Calculated properties

M'-type ytterbium orthotantalate by r2SCAN meta-GGA → magnetic moment 0.2 μB/atom [measured: saturation moment per atom = 0.249 μB (M' monoclinic, powder, isothermal magnetization up to 14 T)]
CrSbSe (P213, no. 198) by r2SCAN meta-GGA → mean on site force constant (Cr) 144 N/m, mean on site force constant (Sb) 132 N/m, mean on site force constant (Se) 122 N/m